Calculated properties

B3LYP gives cubic BaZrO3 (Pm-3m, no. 221) a calculated E_g of 5.03 eV. Experimentally, it has a band gap of 5.33 eV (cubic perovskite).
r2SCAN meta-GGA gives K2Sb3Te6 (C2/m, no. 12) a resistivity ρ at 300 K of 103.2 micro-ohm cm.
r2SCAN, from the Fermi surface predicts that FePt8 (I4/mmm, no. 139) has an average unscreened plasma frequency of 6.33 eV.
HSE06 hybrid DFT predicts that Tm2MoO6 (C2/c, no. 15) has a V/N of 12.2 A^3/atom. Measurements on it find a volume of 12.45 Å³/atom (diffraction).
an optimally tuned hybrid (PBE-based, with a spin-orbit correction) gives Sr2ZrO4 (P4_2/ncm, no. 138) a calculated energy difference ΔE_g between the smallest direct and fundamental band gaps using the optimally tuned (OT) hybrid of 0.09 eV.
r2SCAN meta-GGA predicts that the (1 0 0) facet of Mg5Al2Te8 (I-4m2, no. 119) has a surface energy σ of 0.33 J/m2.
r2SCAN meta-GGA gives ScHf2N3 (C2/m, no. 12) a polarization-dependent reflectance difference (633 nm) of 1 points and a color coordinate difference a* − b* of -43.9.
Meep, on r2SCAN with the gap of HSE06 gives Mg2SiSe4 (Pnma) a WGP ER (λ = 193 nm) of 32.9 dB and a 193 nm transmittance as a wire-grid polarizer of 24 %.
HSE06 hybrid DFT predicts that La4Bi3 (I-43d, no. 220) has an α_V/3 (300 K, full QHA, HSE06) of 11.2 ×10⁻⁶ K⁻¹ and an absolute ratio of negative- to positive-Grüneisen mode contributions to thermal expansion at room temperature (HSE06) of 0.00 %.
r2SCAN meta-GGA predicts that RbAg2PO4 (I-42m) has a G of 24 GPa and a Young modulus of 64 GPa.
revTPSS gives Sc4CoAl (F-43m, no. 216) a magnetization M of 0.00 Bohr magnetons per atom.
r2SCAN meta-GGA gives the (1 0 1) facet of CaRh2Si (Pnma, no. 62) a surface energy σ of 1.24 J/m2.
r2SCAN+U gives LiNiBO3 (P-6, no. 174) (remark: the magnetic order is undecided) a largest local moment of 1.67 μ_B, a saturation magnetization of 0.14 T and a FM stabilisation energy against the most favourable competing order of -5 meV per magnetic atom.
an independent-particle absorption spectrum (r2SCAN+U) predicts that VO (Pmmn, no. 59) has a photovoltaic efficiency limit for an absorber thickness of 100 nm of 2.5 %.
r2SCAN meta-GGA gives Zr3Rh (I-42m, no. 121) a bulk modulus of 116 GPa.
r2SCAN+U gives TlCuF6 (R-3, no. 148) a magnetization M of 0.00 Bohr magnetons per atom.
r2SCAN+rVV10 predicts that the (201) surface of Ga6SnTe10 (C2) (remark: may be polar) has a surface energy σ of 0.38 J/m2.
r2SCAN meta-GGA gives the (1 0 3) facet of Sc3AlSi2 (Cmcm, no. 63) a work function of 4.12 eV.
evGW0 from r2SCAN gives β-AgVO3 (Cm, no. 8) a smallest direct gap from eigenvalue self-consistent GW0 of 3.10 eV.
HSE06 hybrid DFT gives BiAl2S4 (P4/nnc, no. 126) a calculated minimum direct energy gap of 3.50 eV.
r2SCAN meta-GGA gives Sc3Se (Cmcm, no. 63) (remark: the magnetic order is undecided) a largest local moment of 0.19 μ_B, a saturation magnetization of 0.00 T, an absolute value of the spin polarization at E_F of 0.00 % and a FM stabilisation energy against the most favourable competing order of -1 meV per magnetic atom.
HSE06 hybrid DFT predicts that ZnMnO3 (R-3, no. 148) has a calculated minimum direct energy gap of 3.41 eV.
time-dependent r2SCAN gives Cu2InBS4 (I-42m, no. 121) an energy of the dominant peak in the electron energy-loss spectrum from time-dependent DFT of 20.0 eV.
Ziman's formula (on r2SCAN's electron-phonon coupling, with PBEsol's spin-orbit correction) gives CaAu2Si2 (I4/mmm) a d ln ρ_e-ph/dT at room temperature (r2SCAN, SOC-corrected where applicable) of 0.361 % per K.